Calculated properties

Zn2Ti5N3 in R-3m by r²SCAN → volume 12.3 Å^3/atom
Cu2MnAl Heusler alloy in Fm-3m by r²SCAN → volume 12.9 Å^3/atom; vs observed: volume 13.17 Å³/atom (diffraction)
In4BiSb3 (indium bismuth antimonide) in P-43m by r²SCAN+rVV10 → volume 35.4 Å^3/atom
Ga2TeS2 in I4_1md by r²SCANh → volume 26.0 Å^3/atom
CuMg2InS4 (copper magnesium indium sulfide) in Pmn2_1 by r²SCAN → volume 22.0 Å^3/atom
Mg2ZnO3 (magnesium zinc oxide) in Immm by HSE06 → volume 9.4 Å^3/atom
AgP2 in P21/c by HSE06 → volume 19.0 Å^3/atom; vs observed: volume 18.76 Å³/atom (diffraction)
Sr2AuIn3 in Cm by r²SCAN → volume 28.1 Å^3/atom
La2Y2As3S in Cmmm by r²SCAN → volume 26.5 Å^3/atom
pyrochlore Y2Ge2O7 in Fd-3m by r²SCAN+U → volume 11.1 Å^3/atom; vs observed: Y2Ge2O7 (P43212): volume 13.01 Å³/atom (295 K, diffraction)
Tb5Ru2Te2 (terbium ruthenium telluride) in Cmcm by r²SCAN → volume 26.0 Å^3/atom
Mn3Fe intermetallic in Immm by r²SCAN → volume 12.6 Å^3/atom
ZrTi4C5 in C2/m by r²SCAN → volume 10.8 Å^3/atom
BaTiOF4 in Pbcm by HSE06 → volume 14.3 Å^3/atom; vs observed: volume 14.02 Å³/atom (diffraction)
RePO5 in C2/c by r²SCAN → volume 14.6 Å^3/atom
leucophanite (BeCaNaSi2O6F) by r²SCAN → volume 11.3 Å^3/atom; vs observed: volume 11.37 Å³/atom (diffraction)
CaHf4Se8 (calcium hafnium selenide) in R-3m by r²SCAN → volume 26.0 Å^3/atom
ZrGeSb in P4/nmm by PBEsol → volume 20.6 Å^3/atom
zircon-type CrTmO4 by r²SCAN+U → volume 12.7 Å^3/atom; vs observed: volume 12.74 Å³/atom (diffraction)
LaHf2Ir2 intermetallic in I4/mmm by r²SCAN → volume 22.4 Å^3/atom
RaMgCrF7 in P21/c by r²SCAN+U → volume 13.4 Å^3/atom
LaRu2C2 (lanthanum ruthenium carbide) in Fddd by r²SCAN → volume 14.1 Å^3/atom
SrYScTe4 (strontium yttrium scandium telluride) in P2/m by r²SCAN → volume 34.9 Å^3/atom
CaAu2Si2 (calcium gold silicide) in I4/mmm by r²SCAN → volume 18.8 Å^3/atom; vs observed: volume 18.70 Å³/atom (diffraction)